Calculated properties

| crystal | space group | case | method | remark | result | experiment |
|---|---|---|---|---|---|---|
| BiSb3Se6 | R3m, no. 160 | - | revPBE+D3 | - | calculated E_gap 0.00 eV | - |
| CsRbPtCl6 | F-43m, no. 216 | under 8 GPa | GGA-PBEsol | - | wavenumber of the lowest-lying optical phonon at the Brillouin zone centre (negative if imaginary) 74.37 cm^-1 | - |
| Ga2Al2As3Bi | Pm, no. 6 | uniaxially strained by +1% along [100] | RPBE | - | E_strain 0.697 meV atom⁻¹; uniaxial stress (+ tensile, − compressive) 0.826 GPa | - |
| LiI | P63mc, no. 186 | (0001) biaxial strain, ε = -1.5% | GGA-PBEsol | - | wavenumber of the lowest-lying optical phonon at the Brillouin zone centre (negative if imaginary) 27.19 cm^-1; direction-averaged optical dielectric constant 3.315; static refractive index n(0) averaged over directions 1.821; signed birefringence (n_ε − n_ω) 0.005 | unstrained LiI (NaCl type, Fm-3m): refractive index = 1.96 (single crystal, at 470 nm); unstrained LiI (phase not stated): electronic permittivity = 3.8 (from n squared) |
| Mg4ZnSb | R-3m, no. 166 | - | PET-OMAD-S (machine-learned potential) | without LO-TO splitting | ω_max(Γ) 253 cm^-1 | - |
| B2PN | P-4m2, no. 115 | (001) biaxial strain, ε = -0.8% | r²SCAN | without LO-TO splitting | ω_max(Γ) 931 cm^-1 | - |
| TaTi3Si4 | Pmmm, no. 47 | under 4.5 GPa | PET-MAD-S 1.6 (machine-learned potential) | - | atomic volume 14.3 Å³ per atom | - |
| rock-salt BaSe | Fm-3m | - | PBE+D3(BJ) | - | atomic volume 36.5 Å³ per atom | volume = 35.94 Å³/atom (diffraction) |
| RhCo | Fd-3m | - | GGA-PBEsol | doubtful: it includes the strain energy of another functional's geometry | formation energy per atom 0.10 eV/atom | - |
| AlB3P4 | P-43m, no. 215 | uniaxially strained by +1.5% along [111] | GGA-PBEsol | doubtful | low-frequency dielectric constant 10.5 | - |
| cubic perovskite CsPbI3 | - | - | GGA-PBE | - | atomic volume 52.6 Å³ per atom | CsPbI3 (Pnma): volume = 47.46 Å³/atom (295 K, diffraction) |
| SrSbSe2Cl | - | nanosheet | GGA-PBEsol | doubtful: the gap is so narrow that the bands may be inverted | orientationally averaged effective hole mass (harmonic average) 0.603 m₀ | - |
| α-WO3 | P4/nmm, no. 129 | (001) biaxial strain, ε = -1.5% | PET-OMat-S (machine-learned potential) | - | atomic volume 14.1 Å³ per atom | unstrained WO3 (P4/nmm): volume = 13.83 Å³/atom (diffraction) |
| Bi3SbTe6 | - | nanosheet, +3% in-plane biaxial strain | r²SCAN | - | ionization potential 5.55 eV | - |
| CSi7 | Amm2, no. 38 | - | GFN1-xTB (tight binding) | - | electronic density of states near the Fermi level (within about 0.2 eV) 0.129 states/eV per atom | - |
| YAlN2 | P4/mmm, no. 123 | - | MACE-MPA-0 (machine-learned potential) | - | Hill shear modulus 111.4 GPa; VRH Young's modulus 273.9 GPa; stiffness matrix element C11 343.3 GPa; stiffness matrix element C12 68.70 GPa; stiffness matrix element C13 101.6 GPa; stiffness matrix element C33 287.6 GPa | - |
| Si5C3Ge2 | Cm, no. 8 | uniaxially strained by +1.2% along [001] | GFN1-xTB (tight binding) | doubtful: this method may have relaxed the cell to another structure than the given one | electronic density of states near the Fermi level (within about 0.2 eV) 0.263 states/eV per atom; E_strain 0.880 meV atom⁻¹; uniaxial stress (+ tensile, − compressive) 1.741 GPa | - |
| LiMnAs | P4/nmm | +1% biaxial strain in the (001) plane | GGA-PBEsol | - | max. atomic spin moment m_s 3.385 μ_B; E_strain 0.891 meV atom⁻¹; direction-averaged in-plane stress σ_ip (positive for tension) 1.028 GPa | unstrained LiMnAs (tetragonal, antiferromagnetic, P4/nmm): ordered moment = 3.72 μB (for Mn, 1.6 K, neutron powder diffraction) |
| BaMgOS | R3m, no. 160 | lattice fixed to that of SrMgOS | GGA-PBEsol | - | calculated smallest direct gap 2.725 eV | - |
| NaLiMn2O3 | P212121 | - | r²SCAN | - | max. atomic spin moment m_s 4.350 μ_B | - |
| Cd3SnTe4 | Imma, no. 74 | - | r²SCAN | doubtful | E − E(P4/mmm ordering) -8.841 meV atom⁻¹ | - |
| Ag2CuSn | P3m1, no. 156 | - | SevenNet-0 (machine-learned potential) | - | wavenumber of the lowest-lying optical phonon at the Brillouin zone centre (negative if imaginary) 40.25 cm^-1 | - |
| LiInO2 | R-3m, no. 166 | - | LAK | - | atomic volume 11.2 Å³ per atom | - |
| TaNbRu2 | I4/mmm | at 5 GPa | GGA-PBE | - | ΔV/V_0 -1.939 % | - |